Mn3FeS6 (Pm) by HSE06 => theoretical minimum vertical gap between the valence and conduction bands 1.97 eV, theoretical density 3.66 g/cm^3, decomposition energy (negative if stable) 102 meV/atom
SbAs3Te6 (Cm), (2 0 1)-oriented surface by r2SCAN+rVV10 => E_surf 0.22 J/m²
chalcopyrite zinc silicon diphosphide (I-42d) by HSE06 => BTE-calculated κ_latt in the direction of easiest heat flow at room temperature (DFT-HSE06) 27.99 W m-1 K-1
PrFeCo4 (P-6m2) by r²SCAN => G 47 GPa, Young modulus 125 GPa
Hg3ZnS4 (P-43m) by r2SCAN+rVV10 => G 17 GPa, Young modulus 46 GPa
K2CuSb (Cmcm) by r²SCAN => total magnetic moment per atom 0.00 Bohr magnetons per atom
quadruple perovskite LaMn3Cr4O12 by r²SCAN => frequency of the highest optical mode at q = 0 neglecting LO–TO splitting 653 cm⁻¹, relative contribution of the strongest band to the total infrared intensity 69 %, band strength A of the most intense infrared absorption 12381 km/mol per formula unit, total integrated infrared absorption intensity per unit volume 88.63 km/mol per Å³, position of the strongest IR band 531 cm⁻¹
Pd13Te3 (Fd-3m), (1 1 1)-oriented surface by r²SCAN => E_surf 1.17 J/m²
Zr3NiAs2 (Pnma) by r2SCAN, from the Fermi surface => ⟨ħω_p⟩ 2.60 eV
niobium subnitride (P-3m1) by rev-vdW-DF2 => theoretical density 8.11 g/cm^3, decomposition energy (negative if stable) 127 meV/atom, N(E_F) 0.40 per eV per atom; vs experiment: Nb2N (hexagonal close-packed, P63/mmc): density = 8.08 g/cm³ (pycnometry)
YSc3Ni4 (R-3m), (11-20) surface, no spin by r²SCAN => E_surf 1.40 J/m²
TiW3P4 (P-6m2) by r²SCAN => bulk modulus 223 GPa
ordered Mg0.25Zn0.75Te (I-42m), (0 0 1)-oriented surface by r²SCAN => E_surf 0.41 J/m²
Bi6NpO12 (R-3), temperature: 300 by Boltzmann equation in the hybrid HSE06+D3 => mean frequency-normalised phonon linewidth at room temperature from HSE06 Boltzmann transport 3.60 %, fractional contribution of the wave-like channel to κ_ph at room temperature (BTE, HSE06 force constants) 19.00 %
CsGdSiS4 (P212121) by r²SCAN => G 14 GPa, Young modulus 34 GPa
AlGeO3 (P-31m), temperature: 300, grain: 20, mass of: Al, mass: 69.7 by Boltzmann equation in r2SCAN, with Al's mass set to 69.7 => share of κ_lat due to interband phonon tunnelling at room temperature (r2SCAN, Boltzmann equation, mass substitution on one element) 1.24 %, Γ_4ph/Γ_total of heat-carrying phonons at room temperature (r2SCAN, BTE, mass of one element changed) 2.2 %, mean free path Λ_50 at which the normalized cumulative κ_lat reaches 0.5 (r²SCAN BTE, one element's mass modified, T = 300 K) 231.9 nm, κ_L along a at room temperature (BTE, r2SCAN, one element's mass modified) 47.27 W m-1 K-1, κ_l,b (300 K, BTE, r2SCAN, mass substitution on one element) 47.27 W m-1 K-1, c-axis lattice thermal conductivity at room temperature from the Boltzmann transport equation in r2SCAN with the atomic mass of one element altered 26.04 W m-1 K-1
GdAsO4 (I41/amd) by HSE06 => theoretical minimum vertical gap between the valence and conduction bands 6.12 eV, theoretical density 6.03 g/cm^3, decomposition energy (negative if stable) -201 meV/atom
Pr2Ga (Pnma), (2 1 0)-oriented surface by r2SCAN+rVV10 => E_surf 1.04 J/m²
MnZrO3 (R3c) by r²SCAN => highest longitudinal piezoelectric charge constant 3.8 pC/N, piezoelectric coefficient e_33 along the direction of its maximum 0.48 C/m2, highest e31,f of a substrate-clamped film 0.79 C/m2, d_h 1.5 pC/N, minimum principal converse piezoelectric coefficient d with the field along the polar axis -1.7 pC/N, largest shear component of the piezoelectric tensor d_ij 8.6 pC/N
TiFe6Al6 (Immm) by r²SCAN => highest magnetic moment on any atom 2.16 Bohr magnetons, magnetisation μ_0M 0.80 T, spin polarization ratio at the Fermi energy (absolute value) 16 %, FM stabilisation energy against the most favourable competing order 28 meV per magnetic atom
FeZrSbO6 (P312) by r2SCAN, with HSE06's ε∞ => frequency of the highest optical mode at the Γ point (LO–TO splitting included) 760 cm⁻¹, largest principal refractive index 2.15
lithium magnesium germanate (Pmn21) by r2SCANh => theoretical band gap 5.69 eV; vs experiment: band gap = 5.47 eV (orthorhombic Pmn2_1, powder, 300 K, diffuse reflectance spectroscopy)
Mg4Te3Se (P-4m2) by G0W0 with spin-orbit coupling => theoretical band gap 3.69 eV
VMo3 (Fm-3m) by r²SCAN => transport spin polarization (negative if minority spins dominate) 0.00 %, minimum directional plasma frequency 7.44 eV, largest principal value of the plasma frequency tensor 7.44 eV, ρλ product 7.5 10⁻¹⁶ Ω m², best-axis resistivity scaling figure of merit ρ_0 × λ 7.5 10⁻¹⁶ Ω m², resistivity × electron MFP, worst axis 7.5 10⁻¹⁶ Ω m²
BaSi6N8 (Imm2) by r²SCAN => volume 12.0 Å3/atom
Sc2V3O8 (C2), (1 0 0)-oriented surface by r²SCAN => E_surf 0.92 J/m²
GaGeTe3 (P-31m) by r2SCAN+rVV10 => G 15 GPa, Young modulus 38 GPa
Tl2Ag2GeTe4 (P2/c), (1 0 0)-oriented surface by r2SCAN+rVV10 (remark: perhaps lowered by a distortion) => E_surf 0.19 J/m²
Cu2HgSiTe3S (Cm) by time-dependent r2SCAN => TDDFT principal electron energy-loss peak position 16.2 eV
TmSc4Ag5 (P4/mmm), spin-orbit: if heavy by phonons alone in r2SCAN, at 300 K => ρ_ph(300 K) 22.32 micro-ohm cm, r2SCAN electron mean free path at room temperature, including any spin-orbit correction 5.2 nm
Ga2Al2Sb2O9 (Pbam) by r2SCAN+U => relative weight of four-phonon processes in the scattering of heat-conducting phonons at room temperature (r2SCAN+U Boltzmann transport) 19.0 %
Hf5NiSb3 (P63/mcm), (10-10)-oriented surface, no spin by r²SCAN => E_surf 1.13 J/m²